Simulation summary

We ran PET-MAD-S 1.6 (machine-learned potential) on CMoNTi [P$\bar{3}$m1] and found that its cell volume per atom is 10.2 Å^3/atom.
We ran PBEsol on In4Al3P6Bi [Cm] and found that its cell volume per atom is 24.5 Å^3/atom.
We ran PBEsol on quartz (O$_{2}$Si) [P3$_{2}$21] and found that its cell volume per atom is 12.8 Å^3/atom. Experimentally, it has a volume of 12.62 Å³/atom (diffraction).
We ran r2SCAN-L on Pd2Tl3 [P-3m1] and found that its cell volume per atom is 23.0 Å^3/atom.